Within r²SCAN, rhombohedral RuAg4 in R-3m, No. 166 (in the RuPt4 lattice) is found to have a min. optical phonon freq. at Γ (imag. as negative) of 58.01 1/cm.
Within HSE06, monoclinic Cu2CdGeSeTe3 in Cm, No. 8 (biaxially strained by -1.5% in the (001) plane) is found to have a theoretical minimum direct band gap of 0.740 eV, a ΔE vs. the undeformed cell of 2.547 meV/atom and a mean biaxial stress (tension positive) of -1.002 GPa.
Within PET-OMAD-S (machine-learned potential), SrMgAg5 in I-4m2 (-0.75% uniaxial strain along [001]) (remark: without LO-TO splitting) is found to have a highest Γ-point phonon frequency of 283 1/cm.
tetragonal TaGeSb in P4/nmm, No. 129 was studied in PBEsol, where its c33 equals 291.3 GPa, its c44 equals 89.80 GPa, its isotropically averaged Drude plasma energy equals 2.532 eV, its in-plane Drude plasma frequency equals 2.655 eV, its Drude plasma energy ħω_p along the c axis equals 2.266 eV and its ρ × λ (directional average) equals 31.69 10⁻¹⁶ Ω m².
rhombohedral MgZnAl4O8 in R3m, No. 160 was studied in HSE06, where its theoretical band gap equals 5.84 eV.
tetragonal CdAl2GeN4 in I-42m, No. 121 (in the ZnAl2GeN4 lattice) was studied in HSE06, where its theoretical band gap equals 3.87 eV.
Within r²SCAN, tetragonal AuGaS2 in I-42m, No. 121 is found to have a ΔE_f of -0.48 eV per atom.
In the lab, Mg2GeO4 (spinel, Fd-3m) shows an optical gap of 5.1 eV (film, spectroscopic ellipsometry). spinel Mg2GeO4 (biaxially strained by -2% in the (001) plane) was studied in HSE06, where its theoretical band gap equals 5.42 eV.
Within r²SCAN, orthorhombic Ti2NbN3 in Immm, No. 71 is found to have a length of lattice vector a of 3.025 Å, a b-axis length of 4.299 Å, a lattice parameter c of 9.146 Å, a D_calc of 6.440 g/cm^3 and a mean nearest-neighbour distance of 2.119 Å.
Within MACE-MPA-0 (machine-learned potential), tetragonal Cs2AgCl7 in I4/mmm, No. 139 is found to have a ΔE_f of -1.09 eV per atom.
zinc-blende BeS in F-43m (+1.5% biaxial strain in the (110) plane) was studied in TPSS, where its theoretical minimum direct band gap equals 5.687 eV.
orthorhombic GaAlS2 in Pnma, No. 62 was studied in DD-r2SCANH, where its theoretical band gap equals 2.21 eV.
When Mn2GaC (P63/mmc) is measured, the ordered moment is 1.51 μB (film, 150 nm, for Mn, 300 K, neutron diffraction). MAX-phase Mn2GaC was studied in rSCAN, where its electronic density of states near the Fermi level (within about 0.2 eV) equals 0.358 states/eV per atom, its electron spin polarization in an energy window around E_F equals -40.79 % and its maximum spin magnetic moment on a single atom equals 2.590 μ_B.
Within DD-r2SCANH, trigonal Li2TiF6 in P-31m, No. 162 is found to have a theoretical band gap of 9.92 eV.
tetragonal Zr4AgGa in I422, No. 97 was studied in MACE-MPA-0 (machine-learned potential), where its min. optical phonon freq. at Γ (imag. as negative) equals 53.52 1/cm.
tetragonal CeSnO4 in P4/mmm, No. 123 (biaxially strained by -1.5% in the (001) plane) was studied in HSE06, where its min. optical phonon freq. at Γ (imag. as negative) equals -275.2 1/cm.
rhombohedral NiPtF6 in R-3, No. 148 (under biaxial strain of +1.5% in the (10-10) plane, other dimensions fixed) was studied in SevenNet-0 (machine-learned potential), where its min. optical phonon freq. at Γ (imag. as negative) equals 118.7 1/cm.
Within PBEsol+SOC, monoclinic VSnPtSe6 in Cm, No. 8 is found to have a maximum spin magnetic moment on a single atom of 1.365 μ_B and a max. abs. orbital moment on a single atom of 0.044 μ_B.
rhombohedral Cs4ZnP2 in R-3m, No. 166 (under biaxial strain of +1.6% in the (0001) plane, other dimensions fixed) was studied in HSE06, where its theoretical minimum direct band gap equals 1.689 eV.
Within r²SCAN, AgZnVS3O in P1 is found to have a reciprocal of the direction-averaged inverse hole effective mass of 0.888 mₑ, a Voigt–Reuss–Hill shear modulus of 14.36 GPa, a VRH Young's modulus of 36.79 GPa, an ω_max(Γ) of the simulation cell of 818.7 1/cm, an energy of mixing ΔE_mix (reference states: AgZnVO4 and AgZnVS4, both in space group I-4) of 0.450 meV/atom and a Poisson's ratio from the Hill-averaged bulk and shear moduli of 0.281.
trigonal InAl3P3Bi in P3m1, No. 156 (P = 3 GPa) was studied in PBEsol (remark: without LO-TO splitting), where its highest Γ-point phonon frequency equals 450 1/cm.
Ga2C in P-3m1 was studied in r2SCAN-L, where its atomic volume equals 13.0 Å^3/atom.
tetragonal LaTeCl in P4/nmm, No. 129 was studied in LC-ωPBE, where its theoretical minimum direct band gap equals 5.660 eV.
Within MS-B86bl, Ba2ReH7 in Cm is found to have a ΔE_f of -0.36 eV per atom.
Within r²SCAN, monoclinic AuAsTe4 in C2/m, No. 12 is found to have a theoretical band gap of 0.00 eV.
orthorhombic Sc4Zn3AgSn4 in Imm2, No. 44 was studied in r2SCAN+D3(BJ), where its ΔE_f equals -0.50 eV per atom.
AlInSi2S6 in Cm was studied in HSE06+D3(BJ), where its reciprocal of the direction-averaged inverse hole effective mass equals 0.921 mₑ, its Voigt–Reuss–Hill shear modulus equals 25.23 GPa, its VRH Young's modulus equals 62.33 GPa, its ω_max(Γ) of the simulation cell equals 604.0 1/cm and its Poisson's ratio from the Hill-averaged bulk and shear moduli equals 0.235.
Within r²SCAN, orthorhombic Ta6Cd3Ag in Amm2, No. 38 is found to have an electronic density of states near the Fermi level (within about 0.4 eV) of 0.507 states/eV per atom.
Within PET-MAD-S 1.6 (machine-learned potential), trigonal Cd3HgSTe3 in P3m1, No. 156 (uniaxial [11-20] strain of -1.5%, laterally clamped) (remark: without LO-TO splitting) is found to have a highest Γ-point phonon frequency of 266 1/cm.
tetragonal ZnGa2SiAs4 in I-42m, No. 121 (biaxially strained by -2% in the (100) plane) was studied in OFR2, where its ΔE vs. the undeformed cell equals 7.767 meV/atom and its mean biaxial stress (tension positive) equals -2.672 GPa.
Cu2P in Fm-3m was studied in optB86b-vdW, where its electronic density of states near the Fermi level (within about 0.4 eV) equals 0.404 states/eV per atom.
orthorhombic WRuAg2 in Ama2, No. 40 was studied in HSE06, where its electronic density of states near the Fermi level (within about 0.2 eV) equals 0.325 states/eV per atom.